Simulation summary

Within r2SCAN+rVV10, the (100) surface plane of Cu2SiTe2Se (space group Imm2, No. 44) is found to have a surface energy of 0.36 J/m2. Within r2SCAN for the defects, against the other code's G0W0 band edges, BaAg2O2 (space group I4_1/amd, No. 141) is found to have a p-type doping limit above G0W0's valence-band top of 0.34 eV and a n-type doping limit below G0W0's conduction-band bottom of 1.53 eV. Within r2SCAN meta-GGA, LiSr2NiN2 (space group P4_2/mnm, No. 136) is found to have an energy of formation of -0.63 eV/atom. Nb4FeP (space group I422, No. 97) was studied in r2SCAN meta-GGA, where its energy of formation equals -0.49 eV/atom. wurtzite InN (space group P63mc) was studied in r2SCAN meta-GGA, where its net moment equals 0.00 μB/atom. Within r2SCAN+U, Sr11LaFe6Mo6O36 (space group P1, No. 1) is found to have a density of 5.78 g/cm³ and an energy above competing phases of 5 meV/atom. The (100) surface plane of Cu2CdSnTeSe3 (space group Cm, No. 8) was studied in r2SCAN+rVV10, where its surface energy equals 0.51 J/m2. Tb(SO3)F (space group P2_1/m, No. 11) was studied in r2SCAN meta-GGA (remark: 4f levels left out), where its calculated least direct gap equals 5.24 eV. Zr6Pb2O (space group P4/mnc) was studied in r2SCAN meta-GGA, where its energy of formation equals -0.77 eV/atom. ZnScGaO4 (space group R3m, No. 160) was studied in HSE06 hybrid DFT, where its net moment equals 0.00 μB/atom. SrV2O6 (space group Pnma, No. 62) was studied in derived from HSE06, and from the study of self-trapping (r2SCAN, with the carrier's self-interaction removed), with any spin-orbit correction, where its calculated band gap, with any spin-orbit shift, less the depth of the self-trapped electron's level equals 3.01 eV. Within r2SCAN meta-GGA, Cs3GaSe3 (space group P2_1/c, No. 14) is found to have a volume of 38.8 Å³/atom. Li3LuP2 (space group P-3m1, No. 164) was studied in HSE06 hybrid DFT, where its calculated band gap equals 0.79 eV. Within r2SCAN meta-GGA, B3 BeS is found to have a net moment of 0.00 μB/atom. Within the study of a defect (r2SCAN, against HSE06's band edges), As on S's site in Cu2ZnIn2S5 (space group Cm) is found to have a defect's formation energy in mid-gap, under the growth that favours it of 0.76 eV. Within r2SCAN+rVV10, MnPt7 (space group Fm-3m, No. 225) is found to have an energy of formation of -0.27 eV/atom. Cd16Be7RhO24 (space group P1, No. 1) was studied in r2SCAN meta-GGA, where its largest atomic moment equals 1.42 μB, its magnetisation equals 0.00 T and its lead of parallel spins over the best other order equals -13 meV per magnetic atom. CaCuSn3 (space group Cmmm, No. 65) was studied in r2SCAN+rVV10, where its volume equals 24.6 Å³/atom. Na2Gd2Sb2Se9 (space group C2/m, No. 12) was studied in HSE06 hybrid DFT, where its calculated band gap equals 1.16 eV. Sc2S (space group P6_3/mmc, No. 194) was studied in r2SCAN meta-GGA, where its mean surface energy of the equilibrium shape equals 1.083 J/m², its share of the equilibrium shape on its main form of face equals 43 %, its flatness of the equilibrium shape equals 1, its elongation of the equilibrium shape equals 1.15, its sphericity of the equilibrium shape equals 0.94 and its formation energy of a 5 nm particle equals -1.166 eV per atom. Within r2SCAN meta-GGA, ScMoN2 (space group R-3m, No. 166) is found to have a density of 6.65 g/cm³, an energy above competing phases of 64 meV/atom, a cohesive energy of 6.11 eV/atom and a states at Fermi level of 0.22 per eV per atom. Within HSE06 hybrid DFT, Ra3In2(PO4)4 (space group P2_1/c, No. 14) is found to have a calculated band gap of 5.65 eV. Within r2SCAN meta-GGA, the (11-3) surface plane of double perovskite La2MgPtO6 is found to have a surface energy of 1.53 J/m2. MgHg2Se2S (space group Cmc2_1, No. 36) was studied in r2SCAN+rVV10, where its bulk modulus equals 55 GPa. Within r2SCAN meta-GGA, the S_i defect in TaW (space group Cmmm, No. 65) is found to have a binding energy of one added S atom of -1.57 eV, a volume that one added S atom takes up of 18.7 Å³ and a change of the cell's net moment with one S atom added of 0.00 μB. MgCd2ZnTe4 (space group I-4, No. 82) was studied in G0W0 with spin-orbit coupling, where its calculated band gap equals 2.25 eV. Within r2SCAN+rVV10, Cd3Al2Se6 (space group R3, No. 146) is found to have a density of 4.81 g/cm³, an energy above competing phases of 45 meV/atom and a cohesive energy of 3.34 eV/atom. Within DFT (PBEsol), Co5Al6 (space group Immm) is found to have a density of 5.69 g/cm³, an energy above competing phases of 34 meV/atom and a states at Fermi level of 0.44 per eV per atom. Within vdW-DF3-opt2, MgTe2 (space group P-3m1) is found to have a volume of 28.8 Å³/atom. Experimentally, MgTe2 (Pa-3) has a volume of 28.89 Å³/atom (diffraction). The Ga_i defect in Zr5C3N2 (space group R-3m, No. 166) was studied in r2SCAN meta-GGA, where its binding energy of one added Ga atom equals -6.94 eV, its volume that one added Ga atom takes up equals 17.1 Å³ and its change of the cell's net moment with one Ga atom added equals 0.00 μB. KCrO2 (space group P6_3/mmc, No. 194) was studied in r2SCAN meta-GGA, where its elongation of the equilibrium shape equals 1, its flatness of the equilibrium shape equals 1.26, its mean surface energy of the equilibrium shape equals 0.90 J/m², its formation energy of a 5 nm particle equals -2.063 eV per atom and its sphericity of the equilibrium shape equals 0.921. Pr3BiO4Br4 (space group P4mm, No. 99) was studied in the study of doping limits (r2SCAN+rVV10, against HSE06's band edges), where its p-type doping limit above the valence-band top equals 0.25 eV and its n-type doping limit below the conduction-band bottom equals 1.04 eV.